Calculated properties

- CuF₆Sr (P-1, no. 2): r2SCAN meta-GGA volume 12.1 Å³/atom
- Al₂Co₂LiY (Imm2, no. 44): r2SCAN meta-GGA energy of formation -0.24 eV/atom
- N₃O₉Rh (R-3c, no. 167): derived from DFT (r²SCAN) band gap of the r2SCAN run from which G0W0 starts 2.04 eV
- InBi (P63mc): r2SCAN meta-GGA volume 38.6 Å³/atom; vs lab value: InBi (P4/nmm): volume 29.88 Å³/atom (diffraction)
- NiSb₄Sr₃Zn₂ (Cm, no. 8): r2SCAN meta-GGA energy of formation -0.71 eV/atom
- CrY (P4/nmm, no. 129): r2SCAN meta-GGA energy of formation 0.09 eV/atom
- Co₃PtRh₂ (P6₃22, no. 182): r2SCAN meta-GGA largest atomic moment 2.18 μB, magnetisation 1.20 T, size of the spin polarisation at Fermi level 66 %, lead of parallel spins over the best other order 107 meV per magnetic atom
- HfSe₃Ti (Pbcn, no. 60): r²SCAN+rVV10 theoretical band gap 0.00 eV
- Ba₈CuO₂₄W₃Y₄ (I4/mmm, no. 139): r²SCAN+U volume 15.0 Å³/atom
- Mg3Mo (P-3m1): r2SCAN meta-GGA volume 19.1 Å³/atom
- CoN₄TaZn₃ (P1, no. 1): r2SCAN meta-GGA energy of formation -0.38 eV/atom
- N₂OTi₂ (C2/m, no. 12): r²SCANh volume 10.8 Å³/atom
- Bi2Ge2S5 (Pnma): r²SCAN+rVV10 volume 23.3 Å³/atom
- CsO₂Ti (I-42d, no. 122), start: HSE06: DFT (HSE06) band gap of the HSE06 run from which G0W0 starts 1.95 eV
- Ba3Sc4O9 (P-31c): HSE06 hybrid DFT volume 14.3 Å³/atom
- SnGe2O5 (P21/c): r²SCAN+rVV10 net moment 0.00 μB/atom